{"compound": "marinite Li2MnS2O8", "lab value": "volume 12.13 Å³/atom (298 K, diffraction)", "method": "DFT-HSE06", "cell volume per atom [Å3/atom]": 12.3}